DFT results

magnesium zinc sulfide (MgZnS$_{2}$) [P$\bar{4}$m2] was studied in hybrid DFT (HSE06), where its magnetic moment equals 0.00 Bohr magnetons per atom.
In experiments on RbIO3 (Pm-3m), the volume is 18.47 Å³/atom (diffraction). RbIO$_{3}$ (rubidium iodate) [R3m] was studied in DFT (r2SCAN), where its cell volume per atom equals 18.7 Å3/atom.